Computed values

tetragonal Ga1 Hg1 Se2 in I4/mcm, under 8 GPa pressure | HSE | density of states within about 0.2 eV of the Fermi level 0.324 states/eV per atom
2H-copper(I) aluminate, uniaxial strain ∥ [11-20]: +1.6% | HSE | volume 10.1 Å³/atom; vs lab value: unstrained CuAlO2 (P63/mmc): volume = 9.99 Å³/atom (diffraction)
Zr2TiGe6 in C222 | PET-OMat-S (machine-learned potential) (remark: without LO-TO splitting) | highest zone-center phonon frequency 255 cm-1
triclinic C10H16O5 in P1, under 1 GPa pressure | r²SCAN+D3(BJ) | lowest optical phonon at the zone centre (negative if imaginary) 70.96 cm⁻¹
monoclinic Fe1 Os1 P2 in P2_1/m | GGA-PBEsol | formation energy -0.51 eV/atom
NaSeO4 in P-1 | HSE | theoretical band gap 5.16 eV
tetragonal Cr1 Ni1 in P4/mmm | PET-OMat-S (machine-learned potential) | volume 11.0 Å³/atom
weberite-type La3NbO7 in Pnma, (100) biaxial strain, ε = +1.2% | evGW0@r²SCAN | theoretical smallest direct gap 5.111 eV
CuCo5 in Cmmm | HSE (remark: doubtful: the cell isn't fully relaxed) | volume 11.9 Å³/atom
TaAlCo4Mo2 in P-4m2 | PET-OMat-S (machine-learned potential) | shear modulus (Hill average) 51.38 GPa | Young's modulus (Hill average) 141.1 GPa | elastic constant C11 294.6 GPa | elastic constant C12 89.50 GPa | elastic constant C13 173.5 GPa | elastic constant C33 206.8 GPa
cubic Cu4 Zn1 Zr1 in F-43m | SCAN (remark: doubtful: it includes the strain energy of another functional's geometry) | formation energy -0.20 eV/atom
monoclinic Al1 In1 Te2 in Cm, uniaxial strain ∥ [100]: +3% | GAM (remark: doubtful: it relaxed to a cell whose proportions differ from the given one's by over 8%) | energy relative to the unstrained cell 2.744 meV/atom | uniaxial stress, positive in tension 0.763 GPa
orthorhombic Be1 Cu1 Hg1 Se3 in Imm2 | GGA-PBEsol | density of states within about 0.2 eV of the Fermi level 0.362 states/eV per atom
tetragonal Cl1 O4 Sb2 Y1 in P4/mmm | SevenNet-l3i5 (machine-learned potential) | formation energy -2.02 eV/atom
trigonal Ga5 In1 P2 Sb4 in P3m1, (0001) biaxial strain, ε = -1.5% | PET-MAD-S 1.6+D3(BJ) (machine-learned potential) | volume 25.8 Å³/atom
orthorhombic Cl2 H1 Na1 in Pnnm, uniaxial strain ∥ [010]: +4.5% | GGA-PBEsol | hole mass (harmonic mean over directions) 1.311 m_e | energy relative to the unstrained cell 2.316 meV/atom | uniaxial stress, positive in tension 0.837 GPa
tetragonal Al4 Co1 Cu3 in P4/mmm | r²SCAN | lattice constant a 2.897 Å | lattice constant c 11.93 Å | density 5.928 g/cm³ | mean distance to the nearest neighbour 2.514 Å
hexagonal WC in P-6m2 | DFT-LDA | density of states within about 0.2 eV of the Fermi level 0.148 states/eV per atom | shear modulus (Hill average) 307.4 GPa | Young's modulus (Hill average) 744.6 GPa | elastic constant C11 764.5 GPa | elastic constant C12 258.9 GPa | elastic constant C13 200.9 GPa; vs lab value: shear modulus = 274 GPa (δ-WC, hexagonal), Young's modulus = 696 GPa (simple hexagonal), C11 = 720 GPa (single crystal), C12 = 254 GPa (single crystal), C13 = 267 GPa (single crystal)
CuFeO2 in C2/m, +1.2% biaxial strain in the (001) plane | GGA-PBEsol | lattice constant a 5.347 Å | lattice constant b 2.944 Å | lattice constant c 5.931 Å | density 5.654 g/cm³ | mean distance to the nearest neighbour 1.857 Å | shortest distance from O to its first shell of neighbours 1.813 Å; vs lab value: CuFeO2 (C2/m): b = 3.04 Å (4 K, neutron powder diffraction, on the paper's own axes); unstrained CuFeO2 (delafossite, R-3m): density = 5.41 g/cm³
orthorhombic Hf3 In2 Ir2 Mg1 Ni1 in Amm2 | DFT-LDA | density of states within about 0.2 eV of the Fermi level 0.576 states/eV per atom
rhombohedral Ba1 H6 Mo1 in R-3m | r²SCAN (remark: doubtful: it relaxed to a cell whose proportions differ from the given one's by over 8%) | theoretical band gap 0.00 eV
cubic tungsten(IV) oxide in Fm-3m | PET-OMat-S (machine-learned potential) | bulk modulus 254 GPa
trigonal F6 Ga1 Ni1 Tl1 in P312 | r²SCAN | hole mass (harmonic mean over directions) 6.151 m_e | shear modulus (Hill average) 17.63 GPa | Young's modulus (Hill average) 47.14 GPa | elastic constant C11 91.57 GPa | elastic constant C12 48.92 GPa | elastic constant C13 31.33 GPa
C26H26S2 in P-1, at 4 GPa | optB88-vdW (remark: doubtful) | hole mass (harmonic mean over directions) 1.165 m_e
tetragonal Cd1 Li2 Mg1 Sb2 in P-4m2, at the lattice parameters of Li2MgCdBi2 | PBEsol+D3(BJ) | mean electron effective mass 0.09 m_e
hexagonal Mn2 Sn1 in P-62m, spins antiparallel between neighbouring (0001) planes | vdW-DF-cx (remark: doubtful: it includes the strain energy of another functional's geometry) | energy relative to the ferromagnetic start 5.57 meV per Mn atom
monoclinic I2 Pd1 Te1 in P2_1/m, strained +0.75% in shear between [100] and [010] | v2-sregTM (remark: doubtful: this method may have relaxed the cell to another structure than the given one) | density of states within about 0.2 eV of the Fermi level 0.082 states/eV per atom
tetragonal Cd4 Ge1 S1 Te4 in I4mm | GGA-PBEsol | density of states within about 0.2 eV of the Fermi level 0.292 states/eV per atom
hexagonal Au1 Bi1 Sr1 in P6_3/mmc | SCAN | formation energy -0.91 eV/atom
Zr3MoSe6 in R-3 | PET-OMat-S (machine-learned potential) | shear modulus (Hill average) 42.45 GPa | Young's modulus (Hill average) 106.3 GPa | elastic constant C11 115.8 GPa | elastic constant C12 36.72 GPa | elastic constant C13 58.29 GPa | elastic constant C33 108.5 GPa
trigonal Se in P3221 | HSE06@PBE | theoretical band gap 1.52 eV; vs lab value: band gap = 1.8 eV (0 K)
monoclinic Ni6 Pd1 Pt1 in Cm | HSE | net magnetic moment 0.82 μB/atom